Calculated properties

Formula, Space group, Case, Theory, Result, observed
Zr₆SiSb₂, "P6̄2m, hexagonal", -, DFT (LDA), electronic DOS in a window of about ±0.2 eV centered on the Fermi energy 0.466 states/eV per atom, -
C₆H₆N₄O₂, "P1̄, triclinic", at 2 GPa, rVV10, cell volume per atom 8 Å³/atom, "C6H6N4O2 (P-1) at ambient pressure: volume = 9.31 Å³/atom (153 K, diffraction)"